{"formula": "tetragonal BeLi₂SiSe₄", "sg": "I4̄", "xc": "TM", "calculated lowest direct band-gap energy E_dir [eV]": 2.638}
{"formula": "monoclinic lithium orthotantalate (Li₃TaO₄)", "sg": "C2/m", "case": "(001) plane strained biaxially by +1%", "xc": "DSH", "calculated lowest direct band-gap energy E_dir [eV]": 5.709, "experimental value": "unstrained Li3TaO4 (alloy, Fm-3m): smallest direct gap 4.95 eV (diffuse reflectance)"}